DFT results

GGA-PBE predicts that layered hexagonal AlN(10-10) surface (slab thickness = 5.7 Å) has a valence band maximum below the vacuum level of 5.05 eV. As measured, AlN (P63mc) has an ionisation energy of 9.5 eV (air-exposed epitaxial film, unchanged after sputter and anneal, synchrotron ARUPS).
DFT-LDA gives a (001)-oriented slab of TiO2 (thickness t ≈ 9 Å) a valence band maximum below the vacuum level of 6.74 eV.
rev-vdW-DF2 gives a freestanding sheet of Sn2S3Se (Cm) (1L) (remark: doubtful) a valence band maximum below the vacuum level of 6.41 eV.
GGA-PBEsol predicts that CuRbTe(100) surface (P4/nmm) (slab thickness = 7.1 Å) has a valence band maximum below the vacuum level of 3.07 eV.
GGA-PBE gives Hg2MgTe3(100) surface (I-4m2) (slab thickness = 4.6 Å) a valence band maximum below the vacuum level of 5.27 eV.
RPBE gives the (001) face of karrooite (Ti2MgO5) (slab thickness = 5.1 Å) a valence band maximum below the vacuum level of 5.59 eV.
DFT-LDA gives Ga2NP(100) surface (Pmn21) (slab thickness = 7.0 Å) a valence band maximum below the vacuum level of 5.83 eV.
PW91 gives the (001) surface of rock-salt NaF (Fm-3m) (7.0 Å film) a valence band maximum below the vacuum level of 6.85 eV.
PBE0 predicts that V2Cd2O7(110) surface (C2/m) (slab thickness = 16.6 Å) has a valence band maximum below the vacuum level of 8.57 eV.
rev-vdW-DF2 gives a freestanding sheet of WS3 (P4/ncc) (N = 3 layers) a valence band maximum below the vacuum level of 5.95 eV.
RPBE gives the (11-20) surface of 4H-ZnS (P63mc) (5.8 Å film) a valence band maximum below the vacuum level of 6.15 eV. As measured, ZnS (phase not stated) has an ionisation energy of 7.5 eV (photothreshold).
DFT-LDA gives a sheet of hexagonal GaTe (P63/mmc) (1 layer) a valence band maximum below the vacuum level of 5.52 eV. In experiments on GaTe (C2/m), the ionisation energy is 4.95 eV.
HSE06@PBE predicts that the (11-20) surface of GaAl2As3 (P3m1) (8.0 Å film) has a valence band maximum below the vacuum level of 5.63 eV.
HSE06@PBE predicts that rock-salt CsCl(001) surface (slab thickness = 3.4 Å) has a valence band maximum below the vacuum level of 6.65 eV. In experiments on CsCl (Pm-3m), the ionisation energy is 7.71 eV (photoelectric threshold).
HSE predicts that Al3PN2(110) surface (Cmc21) (slab thickness = 15.1 Å) has a valence band maximum below the vacuum level of 6.25 eV.
HSE06@PBE gives a freestanding sheet of AgP2BiSe6 (R-3) (N = 2 layers) a valence band maximum below the vacuum level of 6.03 eV.
SCAN predicts that rock-salt BaSe(110) surface (Fm-3m) (slab thickness = 9.3 Å) has a valence band maximum below the vacuum level of 4.09 eV. Experiment gives BaSe (cubic, Fm-3m) an ionisation energy of 4.7 eV (298 K, photoelectric threshold).
PBE+D3 predicts that delta-H4NBr(110) surface (slab thickness = 11.2 Å) has a valence band maximum below the vacuum level of 5.51 eV.
DFT-LDA gives θ-Al2O3(100) surface (slab thickness = 5.8 Å) a valence band maximum below the vacuum level of 7.31 eV.
GGA-PBEsol predicts that cuprite-type Ag2O(111) surface (slab thickness = 5.4 Å) has a valence band maximum below the vacuum level of 5.40 eV.
DFT-LDA gives a (11-20)-oriented slab of AlGaInAs3 (about 8 Å thick, orientation given in the ordered crystal's axes, with phosphorus in place of the outermost arsenic) a valence band maximum below the vacuum level of 5.35 eV.
HSE06@PBE predicts that a sheet of BiSb3Se2Te4 (Pm) (1 layer) has a valence band maximum below the vacuum level of 5.13 eV.
GGA-PBEsol predicts that a freestanding sheet of Sn3Se4S2 has a valence band maximum below the vacuum level of 6.19 eV.
GGA-PBEsol predicts that chalcopyrite SnZnP2(110) surface (I-42d) (slab thickness = 4.0 Å) has a valence band maximum below the vacuum level of 5.39 eV. As measured, SnZnP2 (I-42d) has an ionisation energy of 5.2 eV.
HSE06@PBE predicts that Ruddlesden-Popper PbBa2O4(001) surface (slab thickness = 13.4 Å) has a valence band maximum below the vacuum level of 4.93 eV.
GGA-PBE gives the (110) surface of SnGeSeTe (P4mm) (5.9 Å film) a valence band maximum below the vacuum level of 4.21 eV.
r²SCAN predicts that zinc-blende GaP(110) surface (F-43m) (slab thickness = 15.4 Å) has a valence band maximum below the vacuum level of 5.54 eV. In the lab, the (110) surface of GaP (F-43m) shows an ionisation energy of 5.98 eV (single crystal, (110) face, 1x1 surface).
HSE predicts that anatase HfO2(001) surface (I41/amd) (slab thickness = 5.3 Å) has a valence band maximum below the vacuum level of 6.89 eV.
revPBE predicts that hexagonal Na3Sb(10-11) surface (P63/mmc) (slab thickness = 8.3 Å) has a valence band maximum below the vacuum level of 2.65 eV. When Na3Sb (P63/mmc) is measured, the ionisation energy is 3.1 eV (film, photoelectric threshold energy, photoemission threshold).
GGA-PBE predicts that Ge2Sb2Se5(010) surface (Cm) (slab thickness = 5.6 Å) has a valence band maximum below the vacuum level of 4.35 eV.
WC predicts that Hg2Cd3SeTe4(100) surface (I-4m2) (slab thickness = 7.0 Å) has a valence band maximum below the vacuum level of 5.09 eV.
r²SCAN predicts that In2CO(11-20) surface (R3m) (slab thickness = 7.4 Å) has a valence band maximum below the vacuum level of 4.95 eV.